RaSr2PdO5 (Immm), -1.6% uniaxial strain along [010] by v2-sregTM → density of states within about 0.2 eV of the Fermi energy 0.260 states/eV per atom
Li3LaAs2 (P-3m1) by r²SCAN-L → onset of the high-absorption region (α ≥ 10/μm) 1.428 eV, reflectance at 589 nm 37.22 %, real refractive index (589 nm) 3.688, optical extinction coefficient at a wavelength of 589 nm 1.233, real refractive index (193 nm) 1.202, optical extinction coefficient at a wavelength of 193 nm 2.291
In5GaP3As3 (Cm) by hybrid DFT (HSE06) → calculated band gap 0.95 eV
AuS (gold monosulfide) (C2/m) by rev-vdW-DF2 → volume per atom 21.7 Å3/atom
Pb2Zn2SeTe3 (P-4m2) by DFT (PBEsol) → lowest zone-center optical phonon frequency (negative if imaginary) -26.48 cm⁻¹, reflectance at 589 nm 41.13 %, real refractive index (589 nm) 3.943, optical extinction coefficient at a wavelength of 589 nm 1.536, real refractive index (193 nm) 1.266, optical extinction coefficient at a wavelength of 193 nm 1.994
Au4BSi (C2/m) by AM05 → density of states within about 0.2 eV of the Fermi energy 0.279 states/eV per atom
Sc2Si3 (Immm), using the Sc2Ge3 cell parameters by optPBE-vdW → calculated band gap 0.00 eV
AgTeO3 (P21/m) by B1WC → calculated band gap 2.38 eV
C20H12F2N4O4 (Cc) by DFT (LDA) (remark: doubtful: the cells may differ in a second way, such as a distortion that only some of them made, so their differences needn't come from the stated change) → directionally averaged hole effective mass (harmonic mean) 7.226 m_e
Cr3Al2B2 (Cmmm), under biaxial strain of +2% in the (001) plane, other dimensions fixed by DFT (r2SCAN) (remark: not the ground state) → net spin moment 0.55 μ_B/atom
InGeBi (Pnma) by TM (remark: doubtful: it includes the strain energy of another functional's geometry) → E_form 0.14 eV atom⁻¹
Rb2KI3Br6 (C2/m) by mBEEF (remark: doubtful) → directionally averaged hole effective mass (harmonic mean) 1.604 m_e
C2N2Te3 (Pnma) by rVV10 → average electron effective mass 0.64 m_e
ScRhSnAl4 (P4/mmm) by DFT (LDA) → density of states within about 0.2 eV of the Fermi energy 0.332 states/eV per atom
Pr2Fe2O3Se2 (I4/mmm), +1.5% biaxial strain in the (001) plane by PBEsol+SOC → calculated band gap 0.00 eV
Sr2W3O8 (C2/m), -2.4% biaxial strain in the (010) plane by DFT (r2SCAN) → calculated band gap 0.00 eV
Hf4CN2 (P1), P1 atomic arrangement with 75% mixed pairs by optPBE-vdW → density of states within about 0.4 eV of the Fermi energy 0.297 states/eV per atom
MgLuCu2 (Fm-3m) by DFT (r2SCAN) (remark: without LO-TO splitting) → highest optical phonon frequency at Γ 245 cm⁻¹
Cs2InF5 (P4/mmm), (001)-plane biaxial strain: -0.75% by DFT (PBEsol) → ΔE vs. the undeformed cell 0.325 meV per atom, average in-plane stress (tensile positive) -0.250 GPa
Ge6Se5Te (C2/m), +0.5% uniaxial strain along [010] by DFT (r2SCAN) → volume per atom 23.7 Å3/atom
GaIn2B2P4N (Imm2) by LAK (remark: doubtful: the gap is so narrow that the bands may be crossed or inverted) → calculated band gap 0.11 eV
Hg3ZnSTe3 (R3m) by Stillinger-Weber (force field) → Hill-averaged shear modulus GH 16.51 GPa, isotropic Young's modulus in the Voigt–Reuss–Hill (VRH) scheme 44.58 GPa, second-order elastic constant C11 74.06 GPa, second-order elastic constant C12 38.39 GPa, second-order elastic constant C13 36.55 GPa, second-order elastic constant C33 75.44 GPa
NiFe2Se4 (C2/m), under biaxial strain of -2.25% in the (001) plane, other dimensions fixed by PBEsol+DMFT → largest paramagnetic-state d-shell local moment at long times 1.667 μB, largest unscreened (instantaneous) d-shell local moment 2.318 μB, quasiparticle mass enhancement 2.989
galena (lead monosulfide) (Fm-3m), (110)-plane biaxial strain: -0.5% by PET-MAD-S 1.6 (machine-learned potential) (remark: without LO-TO splitting) → highest optical phonon frequency at Γ 80 cm⁻¹; vs experiment: unstrained PbS (Fm-3m): highest zone-centre phonon 65 cm⁻¹ (at 300 K)
MgSn3S2Se2 (R-3m) by SevenNet-l3i5 (machine-learned potential) → second-order elastic constant C44 32.97 GPa, VRH Poisson's ratio 0.322, polycrystalline longitudinal sound velocity 3.974 km s⁻¹, polycrystalline shear wave velocity 2.036 km s⁻¹, θD^el 234.0 K
SrHgGeSe4 (Ama2), 2 GPa by DFT (PBEsol) → average electron effective mass 0.43 m_e
PdCo2Pt5Ni2 (P2/m) by PBEsol+SOC → net spin moment 0.66 μ_B/atom
Mg3Hg2ZnTe6 (Cm), using the Cd3Hg2ZnTe6 cell parameters by DFT (r2SCAN) → calculated smallest valence-to-conduction band gap at the same k-point 1.191 eV
Ru2Co4Ni (R3m) by optPBE-vdW → density of states within about 0.2 eV of the Fermi energy 1.415 states/eV per atom, spin polarization P close to the Fermi level -25.23 %, max. atomic spin moment ms 1.625 μB
FeCo4Ni8 (C2/m), 6 GPa by DFT (PBEsol) → volume per atom 10.2 Å3/atom
ZrTiSe4 (P2/m), (001)-plane biaxial strain: -2% by mBEEF → density of states within about 0.2 eV of the Fermi energy 0.085 states/eV per atom
K2ZnCoH6 (P-3m1) by DFT (PBEsol) → net spin moment 0.04 μ_B/atom